When tetragonal Zr2CN [P4/mmm] (+3% strain applied along the [001] axis) is calculated with DFT-PBEsol, the volume is 12.5 Å3/atom.
We ran rigid-ion Morse (force field) on tetragonal ordered Mg0.5Zn0.5O [P4/mmm] (-1.5% isotropic strain within the (001) plane) and found that its minimum optical phonon frequency ω_min at the Γ point (imaginary modes negative) is 211.8 1/cm.
We ran SevenNet-0 (machine-learned potential) on rhombohedral AgLiF2 [R-3m] and found that its volume is 12.8 Å3/atom.
When Ga3AsSb2 [I-4m2] (+1.2% uniaxial strain along [001]) is calculated with DFT-PBEsol, the energy difference ΔE with respect to the unstrained lattice is 0.691 meV per atom and the σ_uniaxial (tensile > 0) is 0.770 GPa.
When orthorhombic SiO2 [C2221] (-1% isotropic strain within the (001) plane) is calculated with HSE06@PBE, the calculated lowest direct bandgap is 7.564 eV. In the lab, unstrained SiO2 (P42/mnm) shows an optical gap of 8.75 eV (single crystal, 290 K, optical absorption threshold).
When monoclinic Mo2HfN3 [C2/m] (+0.8% isotropic strain within the (010) plane) is calculated with DFT-PBEsol, the volume is 10.5 Å3/atom.
We ran rev-vdW-DF2 on MoSeTe [P3m1] (+1.5% biaxial strain in the (0001) plane) and found that its calculated E_gap is 0.00 eV.
We ran SCAN on tetragonal IrPdGe [P4/nmm] and found that its volume is 15.3 Å3/atom.
When GaB3N2P2 [P-6m2] is calculated with r²SCAN+rVV10 (remark: doubtful: it includes the strain energy of another functional's geometry), the ΔHf is 0.06 eV atom⁻¹.
When cubic LiCs2SbI6 [Fm-3m] (-1.5% isotropic strain within the (001) plane) is calculated with SevenNet-0 (machine-learned potential) (remark: without LO-TO splitting), the top zone-centre optical mode is 177 1/cm.
When CuPt-ordered Ga0.5Al0.5As is calculated with DFT-PBE (remark: without LO-TO splitting), the top zone-centre optical mode is 348 1/cm.
When hexagonal CdAu2Ni2Ge [P-6m2] (constrained to the Ni2Cu2CdGe lattice) is calculated with revPBE, the density of states within about 0.2 eV of the Fermi energy is 0.494 states/eV per atom.
We ran DFT-PBEsol on TiVSi4 [Amm2] (+2.4% biaxial strain in the (001) plane) and found that its volume is 13.7 Å3/atom.
When tetragonal Zn3SiO5 [P4/nmm] (-0.5% isotropic strain within the (001) plane) is calculated with mBJ, the calculated E_gap is 3.66 eV.
When skutterudite Ru4LaP12 is calculated with optB88-vdW (remark: doubtful), the density of states within about 0.4 eV of the Fermi energy is 0.190 states/eV per atom.
When TaReS3Te [P3m1] is calculated with PBE+D3(BJ), the density of states within about 0.2 eV of the Fermi energy is 0.947 states/eV per atom.
When CoTa2O6 [C2/m] (-2.4% biaxial strain in the (001) plane, other dimensions held) is calculated with DFT-PBEsol, the total magnetic moment per atom is 0.33 μB/atom.
We ran DFT-PBEsol on tetragonal ordered Ge0.5Si0.5O2 [P-421m] (+2.4% isotropic strain within the (001) plane) and found that its cell length a is 4.408 angstrom, its c-axis lattice parameter is 5.511 angstrom, its D_calc is 5.107 g cm⁻³, its average nearest-neighbour interatomic distance is 1.790 angstrom, its shortest Ge–neighbor distance in the first coordination shell is 1.872 angstrom and its first-shell Ge bond distance (max.) is 1.949 angstrom.
We ran PBE+D4 on monoclinic NaOH (+2% (001) biaxial strain, out-of-plane dimension fixed) (remark: doubtful) and found that its directionally averaged hole effective mass (harmonic mean) is 1.378 m₀.
When trigonal Al2ZnCGe [P3m1] is calculated with PET-OMAD-S (machine-learned potential), the volume is 16.0 Å3/atom.
When orthorhombic Ga5AlN6 [Amm2] (at 1 GPa) is calculated with rev-vdW-DF2, the volume is 13.1 Å3/atom.
When orthorhombic TaScSr2O6 [Pmm2] is calculated with WC, the calculated E_gap is 1.25 eV.
When trigonal MoHfSnSe6 [P3m1] is calculated with DFT (LDA), the density of states within about 0.2 eV of the Fermi energy is 0.249 states/eV per atom.
We ran r²SCAN+D3(BJ)-ATM on InOCl [Fddd] and found that its volume is 15.9 Å3/atom.
We ran HSE06@PBE on 6H-SiC [P63mc] (-1% biaxial strain in the (0001) plane) and found that its calculated lowest direct bandgap is 4.148 eV. Experiment gives unstrained SiC (cubic, F-43m) a smallest direct gap of 6.0 eV (300 K).
When tetragonal ordered Zr0.5Ti0.5N [P4/mmm] is calculated with PET-OMAD-S (machine-learned potential), the ΔHf is -1.89 eV atom⁻¹.
When monoclinic Cu5AgI6 [Pm] (uniaxial strain ∥ [010]: +1.5%, transverse dimensions constant) is calculated with DFT-PBE, the directionally averaged hole effective mass (harmonic mean) is 0.444 m₀, the energy difference ΔE with respect to the unstrained lattice is 1.057 meV per atom and the σ_uniaxial (tensile > 0) is 0.831 GPa.
We ran DFT (r2SCAN) on Pb3Zn3STe5 [P3m1] and found that its volume is 34.9 Å3/atom.
We ran GFN1-xTB (tight binding) on gray tin (Sn) (remark: without LO-TO splitting) and found that its top zone-centre optical mode is 214 1/cm. When Sn (diamond cubic (alpha-Sn), Fd-3m) is measured, the highest zone-centre phonon is 198 cm⁻¹ (film, 300 K, Raman spectroscopy).
When tetragonal Ni9PtFe2 [P4/mmm] is calculated with PET-OMat-S (machine-learned potential), the minimum optical phonon frequency ω_min at the Γ point (imaginary modes negative) is 92.78 1/cm.
We ran MACE-MPA-0 (machine-learned potential) on tetragonal TaYO4 [P-4m2] and found that its volume is 11.7 Å3/atom. When TaYO4 (P2/c) is measured, the volume is 12.22 Å³/atom (diffraction).
We ran HSEsol on Al2CO [P-6m2] and found that its calculated lowest direct bandgap is 2.765 eV.